## Pb6CdSnSe8 [P2/m], on the lattice of Pb6CdSnS8
HSE06 results
calculated VBM–CBM gap: 0.00 eV

## monoclinic CuMn$_{2}$Se$_{4}$ (copper manganese selenide) [C2/m]
MACE-MPA-0 (machine-learned potential) results
remark: without LO-TO splitting
highest-frequency Γ mode without LO–TO splitting: 211 cm-1

## Mo3CrAl2C2 [P3m1], +6.75% shear strain between [1-100] and [11-20]
WC results
DOS within ~0.2 eV of E$_{F}$: 0.708 states/eV per atom

## CuTlS2 [P-4m2]
PBEsol results
atomic volume: 21.8 Å^3/atom
experiment: CuTlS2 (I-42d): volume = 21.87 Å³/atom (diffraction)